Simulation summary

We ran r2SCAN meta-GGA on InCo$_6$La$_{12}$ [#204] and found that its volume is 28 Å³ per atom.
We ran r2SCAN meta-GGA on TcCdCs$_2$Cl$_6$ [#225] and found that its volume is 29 Å³ per atom.
When Be$_2$SrN$_2$ [#140] is calculated with DFT (PBE), the volume is 12 Å³ per atom. Experimentally, it has a volume of 11.93 Å³/atom (diffraction).
When CuYBaTe$_3$ [#63] is calculated with DFT (PBEsol), the volume is 30 Å³ per atom. Measurements on it find a volume of 30.44 Å³/atom (diffraction).